How well do first-principles methods describe Ba2Mn3(SeO3)6 (P21/c)?

Volume: calculated: r2SCAN+U 15.27 Å³/atom | expt.: 15.05 Å³/atom (diffraction)